{"compound": "PtCaP", "space_group": "I41md", "method": "TM", "volume [Å³ per atom]": 19.2}
{"compound": "BaSr2In", "space_group": "I4/mmm", "method": "HISS", "volume [Å³ per atom]": 48.0}
{"compound": "MgNi2Al", "space_group": "P63/mmc", "method": "MACE-MPA-0 (machine-learned potential)", "volume [Å³ per atom]": 14.1}
{"compound": "AlRuTi4N2", "space_group": "P-6m2", "method": "PET-MAD-S 1.6 (machine-learned potential)", "volume [Å³ per atom]": 12.7}
{"compound": "CoNiSe2", "space_group": "R-3m", "method": "r2SCAN", "volume [Å³ per atom]": 18.1}
{"compound": "ordered In0.25Ga0.75P0.5Sb0.5", "space_group": "P3m1", "system": "+1.5% (0001) biaxial strain", "method": "r2SCAN", "volume [Å³ per atom]": 26.5}
{"compound": "C2Si3", "space_group": "R3m", "method": "HSE06", "volume [Å³ per atom]": 11.7}
{"compound": "Lu2Se3", "space_group": "R-3c", "method": "MACE-MPA-0+D3(BJ) (machine-learned potential)", "volume [Å³ per atom]": 26.3}
{"compound": "BaSrCuSb2", "space_group": "Cmc21", "method": "HSE06", "volume [Å³ per atom]": 33.2}
{"compound": "Zn2PdNiAs2", "space_group": "P-4m2", "system": "uniaxial strain ∥ [100]: +0.75%", "method": "r2SCAN", "volume [Å³ per atom]": 16.1}
{"compound": "NbRu7", "space_group": "Fmm2", "method": "TM", "volume [Å³ per atom]": 14.0}
{"compound": "ordered Mg0.5Hg0.5Se0.75Te0.25", "space_group": "R3m", "system": "-1% (11-20) biaxial strain", "method": "PBEsol", "volume [Å³ per atom]": 28.8}
{"compound": "Lu2C3N6", "space_group": "R32", "method": "SCAN+rVV10", "volume [Å³ per atom]": 14.9, "measured": "volume 15.16 Å³/atom (293 K, diffraction)"}
{"compound": "ordered Hg0.75Zn0.25S0.5Te0.5", "space_group": "Amm2", "method": "r²SCAN+D3(BJ)-ATM", "volume [Å³ per atom]": 28.4}
{"compound": "ordered W0.75Mo0.25", "space_group": "P4/nmm", "method": "HSE06", "volume [Å³ per atom]": 15.7}
{"compound": "Ga7N3SbAs3", "space_group": "R3", "method": "PBEsol", "volume [Å³ per atom]": 17.5}
{"compound": "MgSeO4", "space_group": "Pmn21", "method": "PET-OMAD-S (machine-learned potential)", "volume [Å³ per atom]": 11.8}
{"compound": "In2AlMg", "space_group": "I-4m2", "system": "+3% (001) biaxial strain", "method": "LDA", "volume [Å³ per atom]": 21.2}
{"compound": "ordered Hg0.2Zn0.8S0.8Se0.2", "space_group": "R3m", "method": "PBEsol", "volume [Å³ per atom]": 20.9}
{"compound": "CrV3Zr4Ge4", "space_group": "C2/m", "method": "optPBE-vdW", "volume [Å³ per atom]": 16.9}
{"compound": "CoNi5", "space_group": "P2/m", "method": "r2SCAN", "volume [Å³ per atom]": 10.6}
{"compound": "ilmenite-type CuVO3", "space_group": "R-3", "method": "PBEsol+U", "volume [Å³ per atom]": 10.1}
{"compound": "Au3P2", "space_group": "P-4m2", "method": "r2SCAN", "volume [Å³ per atom]": 18.2}
{"compound": "AlGaSb2O8", "space_group": "P2", "system": "+1% biaxial strain in the (001) plane", "method": "PET-OMat-S (machine-learned potential)", "volume [Å³ per atom]": 10.8}